First-principles data

We ran r²SCANh on a neutral O monovacancy (site 3 of 8) in Ag₂Te₃Mo₃O₁₆ in C2 (24-atom cell) (remark: doubtful) and found that its calculated widest DOS gap near the Fermi level EF is 1.784 eV. In experiments on undoped Ag2Te3Mo3O16 (C2), the band gap is 2.85 eV.
We ran r²SCAN+SOC on In3GeO6 in Cmc21 and found that its DOS near EF (about ±0.4 eV) is 0.107 states/eV per atom.